Computed values

Crystal & Symmetry & Case & Theory & Remark & Result & experimental value \\
\hline
Cd$_2$Zn$_3$SSe$_4$ & R3m & -1.5% biaxial strain in the (11-20) plane & PET-OMat-S+D3(BJ) (machine-learned potential) & without LO-TO splitting & ω$_{max}$(Γ) 323 cm^-1 & - \\
RbBeCl$_3$ (rubidium beryllium chloride) & Cmc2$_1$ & +2.4% uniaxial strain along [001] & DFT-r2SCAN & - & distance from rubidium to the furthest atom in its first coordination sphere 3.868 Å; mean transverse normal strain -0.774 % & - \\
MgHgCdS$_3$ (magnesium mercury cadmium sulfide) & Imm2 & - & PBEsol+D3 & - & computed band gap 0.93 eV & - \\
K$_3$ClBr$_2$ & P$\bar{3}$m1 & at 0.5 GPa & r²SCAN+D4 & - & volume per atom 33.1 Å^3/atom & - \\
tantalum monoarsenide & I4$_1$md & +1.5% uniaxial strain along [001], other dimensions held & SevenNet-0+D3(BJ) (machine-learned potential) & without LO-TO splitting & ω$_{max}$(Γ) 222 cm^-1 & TaAs (I41md): highest zone-centre phonon = 261 cm⁻¹ (at room temperature, by polarised Raman scattering, on a single crystal) \\
ScAlN$_2$ (scandium aluminum nitride) & P4/mmm & +3.6% biaxial strain in the (001) plane, other dimensions held & DFT-HSE06 & - & computed band gap 1.93 eV & - \\
Nb$_2$Zn intermetallic & P4/nmm & - & MACE-MPA-0 (machine-learned potential) & - & VRH shear modulus G 37.78 GPa; Young's modulus (Voigt–Reuss–Hill average) 103.8 GPa; C$_{11}$ 200.3 GPa; C$_{12}$ 120.8 GPa; C$_{13}$ 100.7 GPa; C$_{33}$ 194.4 GPa & - \\
inverse Heusler Fe$_2$CoSi & - & +0.75% biaxial strain in the (001) plane & SCAN+rVV10 & - & volume per atom 10.7 Å^3/atom & - \\
Rh2Co3Ni & C2/m & +2% uniaxial strain along [001], other dimensions held & DFT-HSE06 & - & computed band gap 0.00 eV & - \\
RuPtGeSi & Pmc2$_1$ & - & DFT-PBEsol & - & frequency of the lowest Γ-point optical mode (negative values denote imaginary frequencies) 85.80 cm^-1 & - \\
SiZr$_2$TiO$_8$ & Cmm2 & - & evGW0@r²SCAN & - & computed minimum direct energy gap 4.431 eV & - \\
SrLaAl$_2$Si$_2$ (strontium lanthanum aluminum silicide) & P$\bar{3}$m1 & - & LAK & - & computed band gap 0.00 eV & - \\
SrCaO$_2$ (strontium calcium oxide) & P$\bar{4}$m2 & - & AM05 & - & average high-frequency dielectric constant 3.345; polarization-averaged long-wavelength refractive index 1.829; double refraction (n$_e$ − n$_o$) 0.004 & - \\
WC-type molybdenum mononitride & P$\bar{6}$m2 & - & DFT-PBEsol & - & bulk elastic modulus 379 GPa & MoN (δ, hexagonal): bulk modulus = 345 GPa \\
mercury(II) selenide & Pnma & - & PET-OMAD-S+D3(BJ) (machine-learned potential) & doubtful: it relaxed to a cell whose proportions differ from the given one's by over 8% & volume per atom 24.8 Å^3/atom & HgSe (F-43m): volume = 28.15 Å³/atom (diffraction) \\
SrTiSb (strontium titanium antimonide) & I4/mmm & -0.5% biaxial strain in the (110) plane & MACE-MPA-0 (machine-learned potential) & - & E$_{strain}$ 0.388 meV per atom; mean in-plane stress σ$_∥$ (positive = tensile) -0.459 GPa & - \\